1. InGa2N3 (No. 36), (1 0 0)-oriented surface, 9.9 Å thick film: DFT-PBEsol electron affinity 4.88 eV
2. CuC2N2S2 (P-1), sheet, 2 layers: DFT-PBEsol (remark: not the ground state; doubtful: the run may have ended in a false, metastable or unconverged electronic or spin state) magnetic moment 0.01 μB per atom
3. W (tungsten) (No. 229), (1 1 1)-oriented surface, 14.6 Å thick film: WC work function 4.26 eV; vs expt.: work function = 4.39 eV (bcc, single crystal, (111) face)
4. NbTiS4 (No. 31): PET-MAD-S 1.6 (machine-learned potential) volume 19.5 Å³ per atom
5. AlNbN2Br2 (Pm), sheet, 1 layer: rSCAN (remark: doubtful: it includes the strain energy of another functional's geometry) formation energy -1.02 eV per atom
6. GaAlNAs (P3m1), neutral Al interstitial, 36-atom cell, from the pure elements: DFT-PBE formation energy -2.05 eV
7. ScInGa2O6 (Cm): DFT (r2SCAN) (remark: doubtful: it includes the strain energy of another functional's geometry) formation energy -2.49 eV per atom
8. Sc6AlIn3N10 (Pm): DFT-PBEsol density 5.720 g/cm³, mean distance to the nearest neighbour 2.209 Å, lattice constant a 5.537 Å, lattice constant b 3.196 Å, lattice constant c 12.95 Å, β of the conventional cell 98.05 °
9. SiGe (No. 12), (0 0 1)-oriented surface, d_slab = 20.1 Å, hydrogen termination: DFT (r2SCAN) (remark: doubtful: it includes the strain energy of another functional's geometry) surface energy relative to the bulk and H2 molecules 0.376 J/m²
10. AlCl3 (C2/m): PBE+D3(BJ) formation energy -1.65 eV per atom; vs expt.: formation enthalpy = -704.3 kJ/mol (298.15 K, evaluated thermochemical table)
11. Au3Mg2Zn (No. 164): DFT-PBEsol density 11.80 g/cm³, mean distance to the nearest neighbour 2.756 Å, lattice constant a 4.535 Å, lattice constant c 5.568 Å, mean distance from Zn to its 8 nearest neighbours 2.775 Å, mean distance from Mg to its 8 nearest neighbours 2.781 Å
12. SrHfP2 (No. 166), Y_Sr, 1 of 7 replaced: DFT (r2SCAN) substitution energy -0.81 eV
13. cubic potassium hexafluorosilicate: DFT-PBEsol lattice constant a 8.089 Å; vs expt.: a = 8.184 Å (hieratite, X-ray powder diffraction)
14. cubic calcium stannate: rigid-ion Morse (force field) volume 12.9 Å³ per atom; vs expt.: volume = 10.97 Å³/atom (diffraction)
15. ZnSnPAs (No. 9): GLLB-SC hole mass (harmonic mean over directions) 0.116 m_e
16. Pb4SnTe5 (No. 12): DFT (r2SCAN) lattice constant a 7.964 Å, lattice constant b 4.597 Å, lattice constant c 18.98 Å
17. h-TiAl2, (1 0 0)-oriented surface, 5.9 Å thick film: EAM (force field) surface energy 1.04 J/m²
18. L12 TiZn3: DFT-PBEsol density of states within about 0.2 eV of the Fermi level 0.774 states/eV per atom, mean Fermi velocity 3.590 10⁵ m/s
19. Hf2CO (No. 166), (10-10)-oriented surface, 5.6 Å thick film: DFT-PBE density of states within about 0.2 eV of the Fermi level 0.455 states/eV per atom
20. Na8TiSn3O12 (C2): DFT-PBEsol electron effective mass 0.47 electron masses
21. Si3Sn2C (No. 150): DFT (r2SCAN) electron effective mass 0.40 electron masses
22. In2GaAl2P5 (No. 8), (0 1 0)-oriented surface, 7.9 Å thick film: HSE06@PBE ionization energy 5.95 eV
23. Mn3Sn (No. 194): SevenNet-l3i5 (machine-learned potential) formation energy 0.11 eV per atom
24. La2CoRuO6 (P21/c), (010) surface, 8.6 Å film: DFT-PBE magnetic moment 0.50 μB per atom
25. CaBe2As2 (P-3m1), (11-20) surface, 5.8 Å film: WC (remark: doubtful: it includes the strain energy of another functional's geometry) surface energy 0.92 J/m²
26. Ni3S4 (trinickel tetrasulfide) (No. 227), V_Ni^0 (6-fold site), 28-atom host supercell: DFT-PBE density of states within about 0.4 eV of the Fermi level 0.587 states/eV per atom
27. MnNiP (Pnma), (010) surface, 6.9 Å film: DFT-PBE work function 4.60 eV
28. Ca2PbO4 (Pbam): r²SCAN+rVV10 volume 13.7 Å³ per atom; vs expt.: volume = 13.73 Å³/atom (diffraction)
29. Y2Ni2SiTe (No. 160), (11-20)-oriented surface, 4.3 Å thick film: DFT-PBE work function 2.95 eV
30. ZrTe2 (P-3m1), sheet, 1 layer: DFT (r2SCAN) work function 4.94 eV
31. LuScOs4 (P63mc): DFT-PBE theoretical band gap 0.00 eV
32. SiC (silicon carbide) (No. 51): r²SCAN+rVV10 (remark: doubtful: it includes the strain energy of another functional's geometry) formation energy 0.14 eV per atom; vs expt.: SiC (β, cubic, F-43m): formation enthalpy = -65.3 kJ/mol (298 K)